{"formula": "BiZn", "sg": "#61", "case": "no spin", "xc": "r2SCAN+rVV10", "volume per atom [A^3/atom]": 26, "lab value": "BiZn (P63mc): volume 33.44 Å³/atom (diffraction)"}